{"compound": "trigonal Si4Ge2CSn", "space_group": "No. 156", "system": "P3m1 chemical order, 23% hetero-pairs", "method": "DFT-PBE", "volume per atom [Å3/atom]": 20.2}
{"compound": "monoclinic Cu2CdSnO4", "space_group": "No. 12", "system": "(001) in-plane biaxial strain of +2%", "method": "DFT-PBEsol", "volume per atom [Å3/atom]": 14.1}
{"compound": "rhombohedral Cd2AsCl", "space_group": "No. 166", "method": "PET-OMat-S (machine-learned potential)", "volume per atom [Å3/atom]": 24.7}
{"compound": "cubic MnCo3", "space_group": "No. 221", "method": "PET-OMat-S (machine-learned potential)", "volume per atom [Å3/atom]": 10.3}
{"compound": "monoclinic SnGe2Si", "space_group": "No. 8", "system": "Cm chemical order, 62% hetero-pairs", "method": "DFT (LDA)", "volume per atom [Å3/atom]": 23.8}
{"compound": "orthorhombic ZrFe6Si6", "space_group": "No. 65", "system": "+2.25% [1-100] uniaxial strain", "method": "PET-OMat-S (machine-learned potential)", "volume per atom [Å3/atom]": 12.4}
{"compound": "tetragonal VMo2GeSi5", "space_group": "No. 107", "method": "PET-OMat-S (machine-learned potential)", "volume per atom [Å3/atom]": 13.6}
{"compound": "Cd2SSe", "space_group": "Cm", "system": "+0.5% biaxial strain in the (100) plane", "method": "DFT-PBE", "volume per atom [Å3/atom]": 27.8}
{"compound": "rhombohedral K2Mg3Ga3", "space_group": "No. 160", "method": "PET-OMat-S (machine-learned potential)", "volume per atom [Å3/atom]": 24.0}
{"compound": "rock-salt TiC", "space_group": "Fm-3m", "method": "GFN1-xTB (tight binding)", "volume per atom [Å3/atom]": 9.8, "lab value": "volume 10.13 Å³/atom (diffraction)"}
{"compound": "tetragonal ZnLa4HgSe8", "space_group": "No. 82", "system": "(001) in-plane biaxial strain of -2%", "method": "DFT-PBE", "volume per atom [Å3/atom]": 31.8}
{"compound": "Nd2NiO4", "space_group": "Fmmm", "system": "at 10 GPa", "method": "CHGNet 0.3.0 (machine-learned potential)", "volume per atom [Å3/atom]": 12.5, "lab value": "Nd2NiO4 (Cmce) at ambient pressure: volume 12.98 Å³/atom (diffraction)"}